Q: What does r²SCAN give for orthorhombic SnZn4Se5 (No. 44) (+0.5% biaxial strain parallel to (001))?
A: The mean atomic volume is 25 Å³/atom.

Task: estimate the GGA-PBEsol result for triclinic CsGaCl3 (No. 2).
Answer: mean atomic volume 34 Å³/atom

Task: estimate the r²SCAN+SOC result for hexagonal ZrAuIn (No. 187).
Answer: mean atomic volume 20 Å³/atom

Q: What does r²SCAN give for trigonal Ga4Al2As5Sb (No. 156)?
A: The mean atomic volume is 24 Å³/atom.

Task: estimate the HSE result for monoclinic BaSrCa2S8 (No. 3).
Answer: mean atomic volume 26 Å³/atom

Task: estimate the SOGGA result for trigonal Ga6As5N (No. 157).
Answer: mean atomic volume 20 Å³/atom

Q: What does GGA-PBEsol give for triclinic Cs2As2TeSSe4 (No. 1)?
A: The mean atomic volume is 34 Å³/atom.

Q: What does HSE give for ZnInGaTe3S (P1)?
A: The mean atomic volume is 30 Å³/atom.

Task: estimate the MEAM (force field) result for A15 V3Pt (+2.4% biaxial strain parallel to (001)).
Answer: mean atomic volume 14 Å³/atom
Experiment gives unstrained V3Pt (Pm-3n) a volume of 13.89 Å³/atom (diffraction).

Task: estimate the GGA-PBEsol result for α-lithium iodate (+1.6% biaxial strain parallel to (0001)).
Answer: mean atomic volume 13 Å³/atom
Experiment gives unstrained LiIO3 (P63) a volume of 13.44 Å³/atom (diffraction).

Task: estimate the LDA result for monoclinic Cs2ScAlTe4 (No. 5).
Answer: mean atomic volume 39 Å³/atom

Q: What does PET-OMat-S+D3(BJ) (machine-learned potential) give for rhombohedral AlGeTe (No. 166)?
A: The mean atomic volume is 28 Å³/atom.

Q: What does HSE give for monoclinic In3GaSeS3 (No. 6)?
A: The mean atomic volume is 26 Å³/atom.

Task: estimate the r²SCAN+D3(BJ) result for monoclinic Cu2Sc2STe3 (No. 5) (+0.5% biaxial strain parallel to (100)).
Answer: mean atomic volume 23 Å³/atom

Task: estimate the r²SCAN result for orthorhombic Rh5Sn (No. 65).
Answer: mean atomic volume 15 Å³/atom

Q: What does MACE-MPA-0+D3(BJ) (machine-learned potential) give for rhombohedral gallium(II) sulfide (No. 166) (-3% uniaxial deformation along [11-20])?
A: The mean atomic volume is 22 Å³/atom.
Experimentally, unstrained GaS (P63/mmc) has a volume of 21.57 Å³/atom (diffraction).

Q: What does BLYP give for hexagonal BaCdCu (No. 187)?
A: The mean atomic volume is 30 Å³/atom.

Q: What does r²SCAN give for monoclinic Sc3S4 (No. 12)?
A: The mean atomic volume is 20 Å³/atom.

Q: What does MS0 give for tetragonal CsNaH2I4 (No. 97)?
A: The mean atomic volume is 38 Å³/atom.

Q: What does vdW-DF give for tetragonal CdSiN2 (No. 122) (at 15 GPa)?
A: The mean atomic volume is 12 Å³/atom.

Task: estimate the vdW-DF2 result for orthorhombic Nb4Pt (No. 69).
Answer: mean atomic volume 19 Å³/atom

Task: estimate the r²SCAN result for Mg2CdZnSe4 (Cm).
Answer: mean atomic volume 26 Å³/atom

Task: estimate the SOGGA result for rhombohedral Hg5SSeTe3 (No. 160) (+2% uniaxial deformation along [0001]).
Answer: mean atomic volume 31 Å³/atom

Q: What does SCAN+rVV10 give for cubic nickel monosulfide (No. 225)?
A: The mean atomic volume is 13 Å³/atom.
Experiment gives NiS (R3m) a volume of 13.96 Å³/atom (diffraction).

Task: estimate the GGA-PBEsol result for hexagonal RbY2TlS4 (No. 187).
Answer: mean atomic volume 26 Å³/atom

Task: estimate the MACE-MPA-0 (machine-learned potential) result for monoclinic Ba2LaAsO6 (No. 12).
Answer: mean atomic volume 15 Å³/atom

Q: What does GGA-PBEsol give for La2Pd2PBiO2 (P4mm)?
A: The mean atomic volume is 19 Å³/atom.

Q: What does PET-OMat-S (machine-learned potential) give for hexagonal TaW2NbP4 (No. 187)?
A: The mean atomic volume is 15 Å³/atom.

Task: estimate the GFN1-xTB (tight binding) result for Ga2AlBP4 (R3m).
Answer: mean atomic volume 20 Å³/atom

Task: estimate the r²SCAN result for triclinic ScBi2SbS6 (No. 1) (+2.4% uniaxial deformation along [001]).
Answer: mean atomic volume 27 Å³/atom

Task: estimate the GGA-PBEsol result for trigonal BaIrSiO6 (No. 149) (remark: doubtful).
Answer: mean atomic volume 14 Å³/atom

Task: estimate the LDA result for cubic nickel disilicide (No. 225).
Answer: mean atomic volume 13 Å³/atom
In experiments on NiSi2 (Fm-3m), the volume is 13.17 Å³/atom (diffraction).